{"compound": "Ga5PAs2Sb2", "space_group": "Imm2", "system": "(100) surface plane, 8.3 Å film", "method": "BLYP", "remark": "doubtful: it includes the strain energy of another functional's geometry", "γ_surf [J/m²]": 0.37}
{"compound": "InGaAlN3", "space_group": "P3m1", "system": "neutral In vacancy (site 2 of 2), 36-atom cell", "method": "DFT (PBE)", "mean outward NN displacement Δr around the defect [angstrom]": 0.066, "largest displacement of a host atom [angstrom]": 0.183}
{"compound": "CsScF4", "space_group": "I-4m2", "system": "(100) surface plane, 8.1 Å film", "method": "DFT (PBE)", "remark": "doubtful: it includes the strain energy of another functional's geometry", "γ_surf [J/m²]": -0.06}
{"compound": "TiAl", "space_group": "P-3m1", "system": "(10-10) surface, 10.2 Å film", "method": "DFT-LDA", "vacuum work function [eV]": 4.22}
{"compound": "half-Heusler ZrPdSn", "system": "Al_{Sn} center, 1 in 8", "method": "DFT (r2SCAN)", "substitution energy [eV]": 0.87}
{"compound": "Sn2Si3Ge5", "space_group": "R3m", "method": "DFT (r2SCAN)", "E_form [eV/atom]": 0.09}
{"compound": "TaWMoS6", "space_group": "P3m1", "system": "N substituting for S (site 4 of 6), 1 in 24", "method": "r2SCAN+D3(BJ)", "DOS near EF (about ±0.4 eV) [states/eV per atom]": 0.258}
{"compound": "titanium monosulfide", "space_group": "P-6m2", "system": "(11-20) surface plane, 9.8 Å film", "method": "DFT (PBE)", "γ_surf [J/m²]": 1.65}
{"compound": "AlAs", "system": "(110) film, about 10 Å thick, with Sb for the outermost As", "method": "BLYP+D3(BJ)", "theoretical smallest valence-to-conduction band gap at the same k-point [eV]": 1.303}
{"compound": "rock-salt SnSe", "space_group": "Fm-3m", "system": "(001) surface, 17.8 Å film", "method": "hybrid DFT (HSE06)", "ionization potential (IP) [eV]": 4.12, "observed": "SnSe (orthorhombic (GeS-type, Pnma)): ionisation energy = 4.92 eV ((100) face, XPS secondary cut-off)"}
{"compound": "Hf2ZrS6", "space_group": "C2/m", "system": "2D sheet, 1 layer", "method": "DFT-LDA", "electron affinity [eV]": 5.54}
{"compound": "YAl3P3N", "space_group": "Cm", "method": "MACE-MPA-0 (machine-learned potential)", "shear sound speed (polycrystalline) [km/s]": 2.891, "θD from elastic constants [K]": 358.4}
{"compound": "Pb2SO5", "space_group": "C2/m", "method": "DFT (PBE)", "E_form [eV/atom]": -1.39, "observed": "formation enthalpy = -1182 kJ/mol, or -1.531 eV/atom (lanarkite, 298 K)"}
{"compound": "MoCoAl10", "space_group": "R-3", "system": "Zn substituting for Al (next to 9 Al and 3 Co), 10% Zn", "method": "rSCAN", "DOS near EF (about ±0.4 eV) [states/eV per atom]": 0.324}
{"compound": "Fe2Ni", "space_group": "I4/mmm", "method": "DFT (PBEsol)", "E_form [eV/atom]": 0.00}
{"compound": "platinum digermanide", "space_group": "Pnnm", "method": "PET-OMAD-S (machine-learned potential)", "volume [Å³ per atom]": 17.4, "observed": "volume = 17.39 Å³/atom (diffraction)"}
{"compound": "MgZnO2", "space_group": "Cm", "system": "(010) surface, 8.3 Å film", "method": "DFT (PBE)", "electron affinity [eV]": 3.67}
{"compound": "Si7Ge", "space_group": "P-43m", "system": "As substituting for Ge, 1 in 4", "method": "DFT (PBE)", "remark": "doubtful", "net spin magnetization integrated over the cell [Bohr magnetons]": 0.406, "maximum atom-resolved spin moment [Bohr magnetons]": 0.026}
{"compound": "VSi3C4", "space_group": "P3m1", "method": "DFT (PBE)", "volume [Å³ per atom]": 10.8}
{"compound": "Hg2MgS2Se", "space_group": "I-4m2", "system": "(100) surface plane, 4.2 Å film", "method": "HSE03", "electron affinity [eV]": 3.83}
{"compound": "orthorhombic nickel monosilicide", "space_group": "Pnma", "system": "(001) surface plane, 8.3 Å film", "method": "DFT (r2SCAN)", "γ_surf [J/m²]": 2.07}
{"compound": "IGZO", "space_group": "R3m", "system": "(11-20) surface plane, 6.6 Å film", "method": "DFT-LDA", "γ_surf [J/m²]": 1.29}
{"compound": "Si2GeSn", "space_group": "P3m1", "system": "(11-20) surface plane, 4.1 Å film, hydrogen-capped", "method": "DFT (PBEsol)", "theoretical band gap Eg [eV]": 2.72}
{"compound": "SnMgTiTe4", "system": "Sn_{Mg}× center in a sheet, 28-atom cell, from the pure elements", "method": "WC", "remark": "doubtful: it includes the strain energy of another functional's geometry", "defect formation enthalpy ΔHf [eV]": 0.57}